NiPdAu7 (P-31m, no. 162) / PET-OMat-S (machine-learned potential) / Hill shear modulus 20.85 GPa / aggregate Young's modulus Y (VRH) 59.66 GPa / C11 172.0 GPa / C12 126.8 GPa / C13 125.9 GPa / C33 189.3 GPa
Cs3NaS4 (Immm, no. 71) / SevenNet-l3i5 (machine-learned potential) / Hill shear modulus 7.86 GPa / aggregate Young's modulus Y (VRH) 19.77 GPa / Poisson's ratio νH in the Hill approximation 0.257 / polycrystalline longitudinal sound velocity 2.788 km/s / transverse sound velocity vt of the polycrystalline aggregate 1.594 km/s / Debye temperature from elastic wave velocities 158.4 K
Sc2Rh4CdAl (P4/mmm, no. 123), at the lattice parameters of Sc2Rh4TlAl / MACE-MPA-0 (machine-learned potential) / Hill shear modulus 61.56 GPa / aggregate Young's modulus Y (VRH) 161.1 GPa / C11 234.4 GPa / C12 81.85 GPa / C13 118.3 GPa / C33 164.9 GPa
VMnIrRh (Pmmm, no. 47) / PET-OMat-S (machine-learned potential) / Hill shear modulus 121.1 GPa / aggregate Young's modulus Y (VRH) 303.5 GPa / Poisson's ratio νH in the Hill approximation 0.253 / polycrystalline longitudinal sound velocity 5.431 km/s / transverse sound velocity vt of the polycrystalline aggregate 3.124 km/s / Debye temperature from elastic wave velocities 434.8 K
SiGe (I-4, no. 82), at the lattice parameters of SiSn / PBEsol / Hill shear modulus 38.95 GPa / aggregate Young's modulus Y (VRH) 75.54 GPa / C11 72.67 GPa / C12 -1.87 GPa / C13 0.57 GPa / C33 69.76 GPa
Mn4C2PSe (P-6m2, no. 187) / HSE06 (remark: doubtful) / Hill shear modulus 49.25 GPa / aggregate Young's modulus Y (VRH) 126.6 GPa / C11 156.1 GPa / C12 70.69 GPa / C13 62.08 GPa / C33 183.1 GPa
TiPdGe (P-6m2, no. 187) / PET-OMat-S (machine-learned potential) / Hill shear modulus 58.03 GPa / aggregate Young's modulus Y (VRH) 152.9 GPa / C11 262.5 GPa / C12 140.2 GPa / C13 80.73 GPa / C33 175.9 GPa
CaIr2Ga2 (P4/mbm, no. 127) / PET-MAD-S 1.6 (machine-learned potential) / Hill shear modulus 65.89 GPa / aggregate Young's modulus Y (VRH) 172.8 GPa / C11 248.8 GPa / C12 124.3 GPa / C13 79.37 GPa / C33 311.1 GPa
IrRhGa4 (P4/mmm, no. 123) / PET-OMAD-S (machine-learned potential) / Hill shear modulus 25.03 GPa / aggregate Young's modulus Y (VRH) 70.40 GPa / C11 163.8 GPa / C12 101.7 GPa / C13 109.0 GPa / C33 159.6 GPa
LuGaF6 (R-3) / SevenNet-l3i5 (machine-learned potential) / Hill shear modulus 25.93 GPa / aggregate Young's modulus Y (VRH) 53.80 GPa / C11 51.94 GPa / C12 -17.78 GPa / C13 14.82 GPa / C33 68.33 GPa
C6H8Ga2O4 (P-1, no. 2) / rVV10 / Hill shear modulus 10.17 GPa / aggregate Young's modulus Y (VRH) 27.23 GPa / Poisson's ratio νH in the Hill approximation 0.339
Pu2InSi (P4/mmm, no. 123) / PET-OMat-S (machine-learned potential) (remark: not the ground state) / Hill shear modulus 20.25 GPa / aggregate Young's modulus Y (VRH) 54.55 GPa / C11 88.29 GPa / C12 24.89 GPa / C13 56.04 GPa / C33 111.2 GPa
BaZrO3 (I4/mcm, no. 140) / PBEsol (remark: doubtful: two programs disagree under PBEsol) / Hill shear modulus 78.61 GPa / aggregate Young's modulus Y (VRH) 202.1 GPa / C44 54.19 GPa / Poisson's ratio νH in the Hill approximation 0.285 / polycrystalline longitudinal sound velocity 6.447 km/s / transverse sound velocity vt of the polycrystalline aggregate 3.534 km/s [expt.: BaZrO3 (Pm-3m): shear modulus 97.2 GPa (polycrystal, 96% dense, 298 K), Young's modulus 243 GPa, Poisson's ratio 0.31]
BaAl (P-1, no. 2) / SevenNet-0 (machine-learned potential) / Hill shear modulus 8.03 GPa / aggregate Young's modulus Y (VRH) 21.59 GPa / Poisson's ratio νH in the Hill approximation 0.344 / polycrystalline longitudinal sound velocity 3.001 km/s / transverse sound velocity vt of the polycrystalline aggregate 1.465 km/s / Debye temperature from elastic wave velocities 147.8 K
YSc2S3 (P-3m1, no. 164) / MACE-MPA-0 (machine-learned potential) / Hill shear modulus 53.46 GPa / aggregate Young's modulus Y (VRH) 134.8 GPa / C11 157.8 GPa / C12 46.63 GPa / C13 73.42 GPa / C33 141.2 GPa
Mg3PN3 (P63/mmc, no. 194) / PBEsol / Hill shear modulus 45.93 GPa / aggregate Young's modulus Y (VRH) 119.6 GPa / C11 132.2 GPa / C12 85.37 GPa / C13 71.19 GPa / C33 193.4 GPa
MnCrAl6 (P4/mmm, no. 123) / MACE-MPA-0 (machine-learned potential) / Hill shear modulus 69.73 GPa / aggregate Young's modulus Y (VRH) 170.4 GPa / C11 153.2 GPa / C12 91.53 GPa / C13 51.89 GPa / C33 223.3 GPa
Ti2WCu6 (P6/mmm, no. 191) / EAM (force field) / Hill shear modulus 48.49 GPa / aggregate Young's modulus Y (VRH) 128.8 GPa / C11 213.6 GPa / C12 91.66 GPa / C13 66.01 GPa / C33 249.6 GPa
ZnZrO3 (R3c, no. 161) / rigid-ion Morse (force field) / Hill shear modulus 98.86 GPa / aggregate Young's modulus Y (VRH) 250.7 GPa / C11 308.9 GPa / C12 114.3 GPa / C13 123.3 GPa / C33 283.7 GPa
Sc3SiSe2 (C2/m, no. 12), C2/m-ordered / MACE-MPA-0 (machine-learned potential) / Hill shear modulus 52.28 GPa / aggregate Young's modulus Y (VRH) 125.0 GPa / highest zone-center phonon frequency of the computed cell 322.9 cm-1 / energy relative to the C2/c ordering 5.670 meV per atom / Poisson's ratio νH in the Hill approximation 0.196 / polycrystalline longitudinal sound velocity 5.667 km/s
RuPd2NiSi4 (Pm, no. 6) / MACE-MPA-0 (machine-learned potential) / Hill shear modulus 70.89 GPa / aggregate Young's modulus Y (VRH) 185.5 GPa / Poisson's ratio νH in the Hill approximation 0.308 / polycrystalline longitudinal sound velocity 5.934 km/s / transverse sound velocity vt of the polycrystalline aggregate 3.123 km/s / Debye temperature from elastic wave velocities 432.9 K
Ta3MoC4 (I4/mmm, no. 139) / PET-MAD-S 1.6 (machine-learned potential) / Hill shear modulus 133.7 GPa / aggregate Young's modulus Y (VRH) 345.6 GPa / C11 635.1 GPa / C12 96.87 GPa / C13 98.24 GPa / C33 644.0 GPa
CuPtAl12 (R-3, no. 148) / MACE-MPA-0 (machine-learned potential) / Hill shear modulus 20.14 GPa / aggregate Young's modulus Y (VRH) 56.43 GPa / C11 119.1 GPa / C12 81.46 GPa / C13 84.35 GPa / C33 114.8 GPa
Pt4Cu3 (R3, no. 146) / PET-MAD-S 1.6 (machine-learned potential) / Hill shear modulus 47.03 GPa / aggregate Young's modulus Y (VRH) 130.5 GPa / C11 267.4 GPa / C12 164.0 GPa / C13 152.6 GPa / C33 273.9 GPa